| Compound | Symmetry | System | Theory | Result | measured |
|---|---|---|---|---|---|
| monoclinic PtMoS4 | P2/m | - | r2SCAN+rVV10 | DOS near EF (about ±0.2 eV) 0.526 states/eV per atom | - |
| hexagonal Laves phase TaCr2 | - | at 15 GPa | vdW-DF-cx | DOS near EF (about ±0.4 eV) 0.907 states/eV per atom | - |
| monoclinic AlBP2 | C2/m | - | rVV10 | mean atomic volume 16.1 Å³ per atom | - |
| monoclinic Y2InVO7 | Cm | - | PET-OMat-S+D3(BJ) (machine-learned potential) | lowest optical phonon frequency at Γ (imaginary shown as negative) 86.33 1/cm | - |
| orthorhombic CsCuCl3 | C222_1 | +1% biaxial strain in the (001) plane | BLYP+D3 | mean atomic volume 29.4 Å³ per atom | unstrained CsCuCl3 (P6122): volume = 26.94 Å³/atom (diffraction) |
| delta3-MoN | - | +0.5% uniaxial strain along [0001] | PBE | a-axis lattice constant 5.730 Å; c-axis lattice parameter 5.694 Å; ρ 9.022 g cm⁻³; average nearest-neighbor distance ⟨dNN⟩ 2.150 Å; minimum first-shell coordination distance d_min of Mo 2.135 Å; longest Mo bond length in the first coordination shell 2.230 Å | unstrained MoN (hexagonal delta, P63mc): a = 5.742, c = 5.619 Å (powder XRD); unstrained MoN (hexagonal): density = 9.2 g/cm³ (298 K) |
| rhombohedral Zr2TaNb2N5 | R3m | -2.25% biaxial strain in the (0001) plane | PET-MAD-S 1.6 (machine-learned potential) | mean atomic volume 11.2 Å³ per atom | - |
| monoclinic ordered In0.4Ga0.2Al0.4Sb | Cm | - | LDA | harmonic mean of the directional hole effective masses 0.078 mₑ | - |